Compound; Symmetry; Case; measured; Method; Remark; Result
WHf2S2Se4; C2; -; -; BEEF-vdW; -; ΔHf -0.99 eV per atom
WTiRu6; P-6m2; -; -; HSE06; -; average volume per atom 13.8 Å^3/atom
La2TiInO6; R-3; -; -; LDA+U; -; maximum site-projected spin moment 0.825 μB
TiTaRuAl; Pmmm; -; -; HISS; without LO-TO splitting; highest phonon wavenumber at q = 0 (without LO–TO splitting) 392 cm^-1
V3S2; I4/mmm; pressure: 3 GPa; -; BEEF-vdW; -; average volume per atom 14.5 Å^3/atom
aluminum arsenide; -; (111) in-plane biaxial strain of +0.5%; unstrained AlAs (F-43m): volume = 22.67 Å³/atom (diffraction); GFN1-xTB (tight binding); -; average volume per atom 21.8 Å^3/atom
molybdenum dinitride; P-6m2; -; -; r2SCAN; -; average volume per atom 9.5 Å^3/atom
K2PbBr4; C2/m; -; -; PET-MAD-S 1.6 (machine-learned potential); -; ΔHf -1.70 eV per atom
Ag2AlGaO4; P-3m1; 1 + 1 superlattice; -; LDA; doubtful: it includes the strain energy of another functional's geometry; ΔHf -1.86 eV per atom
Rb2CdZrO4; I-4; -; -; optB86b-vdW; -; calculated band gap 2.74 eV
KF2; I4/mmm; -; -; r2SCAN+D3(BJ)-ATM; doubtful: the average over energy may be far from the value at the Fermi level itself, and can even change the other way; mean density of states in a window of roughly ±0.4 eV centred on EF 0.887 states/eV per atom
Ag2VPO6; C2/m; pressure: 8 GPa; -; HSE06; -; calculated band gap 3.14 eV
In6AlAs6Sb; R3m; -; -; MACE-MPA-0 (machine-learned potential); -; average volume per atom 29.6 Å^3/atom
BaCuZnIn; R3m; -; -; PET-OMAD-S (machine-learned potential); -; average volume per atom 25.5 Å^3/atom
Ti5MoAl2C4; P3m1; -; -; r2SCAN+SOC; -; calculated band gap 0.00 eV
strontium iron niobate; Fm-3m; -; -; revTPSS; not the ground state; net magnetization 0.50 μB/atom
Ga3BP4; Amm2; -; -; r2SCAN; -; harmonic mean of the directional hole effective masses 0.237 m₀
ScPtZn; P-62m; -; -; BEEF-vdW; -; mean density of states in a window of roughly ±0.2 eV centred on EF 0.801 states/eV per atom
NaLiSe; P4/nmm; -; -; r2SCAN; -; me* 0.27 m₀
RbCsO; F-43m; -; -; vdW-DF-cx; -; calculated smallest valence-to-conduction band gap at the same k-point 2.605 eV
K2S2O5; P2_1/m; (001) in-plane biaxial strain of -1.5%; -; HSE06; -; calculated band gap 4.90 eV
Ti4GaGe; P4/mmm; -; -; r2SCAN; -; "volumetric mass density 5.764 g/cm^3; mean NN distance 2.739 Å; unit-cell parameter a 3.283 Å; lattice constant c 8.924 Å; mean Ti-site bond distance (CN = 14) 2.941 Å"
Cd2HgSTe2; Imm2; -; -; PBEsol; -; compression modulus 46 GPa
CdNbAu2; P4/mmm; -; -; WC; -; "mean density of states in a window of roughly ±0.2 eV centred on EF 0.625 states/eV per atom; mean Fermi velocity ⟨vF⟩ 5.941 10⁵ m/s"